According to GGA-PBEsol, a neutral O vacancy (site 3 of 6) in CdMnTi2O6 (Pc) (40-atom cell) (remark: not the ground state) has a theoretical widest gap near the Fermi level of 0.313 eV and a theoretical gap between filled and empty levels of 0.313 eV.

According to GGA-PBE, Ga substituting for Si in willemite-II Si3N4 (I-43d) (1 in 12) has a theoretical widest gap near the Fermi level of 3.877 eV and a theoretical gap between filled and empty levels of 0.000 eV. Experimentally, undoped Si3N4 (amorphous) has a band gap of 5.0 eV (stoichiometric).

According to revPBE, Sb substituting for Si (site 2 of 2) in GeSi5N8 (I-4) (1 in 10) has a theoretical widest gap near the Fermi level of 1.128 eV and a theoretical gap between filled and empty levels of 0.000 eV.

At the GGA-PBE level, GeSi4C5 (P3m1) shows a theoretical widest gap near the Fermi level of 1.593 eV and a theoretical gap between filled and empty levels of 1.593 eV.

At the HSE06@PBE level, the neutral point defect V_{O} (site 2 of 3) in SiO2 (Ima2, #46) (simulation box of 36 atoms) shows a theoretical widest gap near the Fermi level of 7.104 eV and a theoretical gap between filled and empty levels of 7.104 eV. As measured, undoped SiO2 (phase not stated) has a band gap of 9.0 eV (indirect).

At the GGA-PBEsol level, the neutral point defect V_{Ca} in α-CaH2 (simulation box of 24 atoms) shows a theoretical widest gap near the Fermi level of 2.284 eV and a theoretical gap between filled and empty levels of 2.284 eV.

At the PBE+D3 level, Sn3SiC4 (P-43m, #215) shows a theoretical widest gap near the Fermi level of 1.815 eV and a theoretical gap between filled and empty levels of 1.815 eV.

At the r2SCAN meta-GGA level, the point defect Se_{Cl} in Ba2F2BrCl (P4mm, #99) (1 out of 4) shows a theoretical widest gap near the Fermi level of 3.558 eV and a theoretical gap between filled and empty levels of 0.800 eV.

According to HSE06 hybrid DFT, MoWS2Se2 (P-6m2, #187) has a theoretical widest gap near the Fermi level of 1.387 eV and a theoretical gap between filled and empty levels of 1.387 eV. As measured, MoWS2Se2 (alloy, P63/mmc) has an optical gap of 1.74 eV (nanostructure, UV-Vis absorbance).

According to PBE0@PBE, the neutral point defect O_{i} in NbTaLi2O6 (R3, #146) (simulation box of 40 atoms) has a theoretical widest gap near the Fermi level of 5.640 eV and a theoretical gap between filled and empty levels of 5.640 eV.

According to HSE06@PBE, W2LaNaO8 (C2, #5) has a theoretical widest gap near the Fermi level of 5.951 eV and a theoretical gap between filled and empty levels of 5.951 eV. In experiments on W2LaNaO8 (I41/a), the optical gap is 4.07 eV (powder, UV absorption spectroscopy).

According to vdW-DF, the point defect As_{Se} (next to 3 Sb) in BiSbSe2Br2 (P2_1/m, #11) (1 out of 8) has a theoretical widest gap near the Fermi level of 0.993 eV and a theoretical gap between filled and empty levels of 0.000 eV.

At the PBEsol+D3 level, Al substituting for Ge (4-fold site) in Ge5SiN8 (R-3m) (1 in 10) shows a theoretical widest gap near the Fermi level of 2.114 eV and a theoretical gap between filled and empty levels of 0.000 eV.

At the HSE06 hybrid DFT level, the neutral point defect O_{i} in wurtzite MgO (simulation box of 48 atoms) shows a theoretical widest gap near the Fermi level of 5.213 eV and a theoretical gap between filled and empty levels of 5.213 eV. In the lab, undoped MgO (magnesia, Fm-3m) shows a band gap of 7.8 eV.

According to HSE06 hybrid DFT, ZnCd2MgO4 (Pm, #6) has a theoretical widest gap near the Fermi level of 2.024 eV and a theoretical gap between filled and empty levels of 2.024 eV.

According to rSCAN, ZnMgTe2 (P-4m2, #115) has a theoretical widest gap near the Fermi level of 2.075 eV and a theoretical gap between filled and empty levels of 2.075 eV.

According to r2SCAN meta-GGA, the point defect Si_{N} in γ-Li3BN2 (1 out of 8) (remark: doubtful: the moment doesn't fit the electron count, so bands are partly filled on this k-mesh) has a theoretical widest gap near the Fermi level of 0.998 eV and a theoretical gap between filled and empty levels of 0.000 eV.

According to r2SCAN meta-GGA, alpha-AlF3 (R-3c) has a theoretical widest gap near the Fermi level of 9.105 eV and a theoretical gap between filled and empty levels of 9.105 eV. As measured, AlF3 (R-3c) has a band gap of 11.0 eV (approximate value).

At the GGA-PBE level, the neutral point defect Li_{i} in rhombohedral FeF3 (+1.5% biaxial strain in the (0001) plane, 32-atom supercell) (remark: doubtful) shows a theoretical widest gap near the Fermi level of 1.806 eV.

At the rev-vdW-DF2 level, the neutral point defect Pt_{Se} (site 3 of 6) in PtSnSSe3 (Pm, #6) (simulation box of 24 atoms) shows a theoretical widest gap near the Fermi level of 0.287 eV and a theoretical gap between filled and empty levels of 0.287 eV.

According to GGA-PBEsol, YSc2InN4 (I4/mmm) has a theoretical widest gap near the Fermi level of 0.596 eV and a theoretical gap between filled and empty levels of 0.596 eV.

At the HSE06 hybrid DFT level, the point defect N_{S} (site 4 of 4) in 8H-ZnS (12.5% N doping) shows a theoretical widest gap near the Fermi level of 0.434 eV, a theoretical gap between filled and empty levels of 0.000 eV, a net spin moment of the cell of 0.999 μB and a largest spin moment on one atom of 0.586 μB. Measurements on undoped ZnS (8H, P63mc) find a band gap of 3.83 eV.

At the GGA-PBEsol level, the point defect Sb_{Te} in WSeTe (Pnnm, #58) (1 out of 8) shows a theoretical widest gap near the Fermi level of 0.655 eV and a theoretical gap between filled and empty levels of 0.000 eV.

According to GGA-PBE, 6H-SiC (P63mc) has a theoretical widest gap near the Fermi level of 2.017 eV and a theoretical gap between filled and empty levels of 2.017 eV. In experiments on SiC (P63mc), the band gap is 3.0 eV (6H, UV-Vis-NIR transmission).

At the GGA-PBEsol level, the neutral point defect Li_{i} in Ga2S2Se (Cc, #9) (simulation box of 30 atoms) shows a theoretical widest gap near the Fermi level of 0.976 eV and a theoretical gap between filled and empty levels of 0.000 eV.

At the revPBE level, Se substituting for Te (next to 3 Cd and 1 Zn) in CdZnTe2 (P3m1) (1 in 18) shows a theoretical widest gap near the Fermi level of 0.964 eV and a theoretical gap between filled and empty levels of 0.964 eV.

According to revPBE+D3(BJ), Sn2S3Se (P3m1) has a theoretical widest gap near the Fermi level of 0.585 eV and a theoretical gap between filled and empty levels of 0.585 eV.

At the HSE03 level, InScN2 (Pm, #6) shows a theoretical widest gap near the Fermi level of 1.651 eV and a theoretical gap between filled and empty levels of 1.651 eV.

At the GGA-PBEsol level, the point defect In_{Zn} in ZnMgGe2O6 (R3, #146) (1 out of 4) shows a theoretical widest gap near the Fermi level of 2.616 eV and a theoretical gap between filled and empty levels of 0.000 eV.

At the PBE+D3(BJ) level, Sb substituting for Se in MoSeTe (P63mc) (under +1% of biaxial strain in the (0001) plane, 1 in 8) shows a theoretical widest gap near the Fermi level of 0.202 eV and a theoretical gap between filled and empty levels of 0.000 eV.

According to PBE+D3(BJ), the point defect Ge_{Ga} in cubic GaP (12.5% Ge doping) has a theoretical widest gap near the Fermi level of 0.513 eV and a theoretical gap between filled and empty levels of 0.000 eV. Experimentally, undoped GaP (zincblende, F-43m) has a band gap of 2.27 eV (300 K, indirect).

According to r2SCAN meta-GGA, the neutral point defect In_{i} in ZnGaInO4 (R3m, #160) (28-atom supercell, +0.8% in-plane biaxial strain, (0001)-oriented in the ordered crystal's frame) has a theoretical widest gap near the Fermi level of 0.925 eV and a theoretical gap between filled and empty levels of 0.000 eV. As measured, undoped ZnGaInO4 (R-3m) has a band gap of 3.27 eV (powder, optical gap).